W2CoB2 (Immm, orthorhombic)
functional: DFT-PBEsol
volume: 10 Å³/atom
experiment: volume 10.26 Å³/atom (diffraction)

α-Mg2C3, -3.6% equibiaxial strain in (001)
functional: PET-OMat-S (machine-learned potential)
energy relative to the unstrained cell: 19.58 meV/atom
mean in-plane stress, positive in tension: -6.830 GPa

Mg4ZrAg (P4/mmm, tetragonal)
functional: DFT-PBEsol
density: 4.025 g/cm³
mean distance to the nearest neighbour: 2.955 Å
lattice constant a: 3.250 Å
lattice constant c: 11.57 Å
mean distance from the Zr site to its 12 nearest neighbours: 3.149 Å

cubic NO2 (Im-3)
functional: DFT (LDA)
lowest optical phonon at the zone centre (negative if imaginary): 56.00 cm⁻¹